Calculated properties

According to Boltzmann equation in r2SCAN, BeGa$_{2}$GeN$_{4}$ (#31) has a ratio of coherence conductivity κ$_{c}$ to total lattice thermal conductivity κ$_{L}$ at 300 K (BTE with the r2SCAN functional) of 0.24 %, a lattice thermal conductivity anisotropy ratio κ$_{max}$/κ$_{min}$ at 300 K (BTE, r2SCAN) of 1.08, a worst-direction phonon thermal conductivity k$_{ph}$ at 300 K (Boltzmann transport, r2SCAN) of 62.58 W/mK, a mean relative spectral width of the phonon modes at 300 K from Boltzmann transport theory at the r²SCAN level of 0.30 % and an avg. lattice thermal conductivity (LTC) at 300 K with the r2SCAN meta-GGA of 65.9 W/mK.
At the DFT (r2SCAN) level, BIBO (BiB$_{3}$O$_{6}$) (#29) (spin-restricted) shows a calculated energy band gap of 4.48 eV. In experiments on BiB3O6 (C2), the band gap is 4.55 eV (single crystal).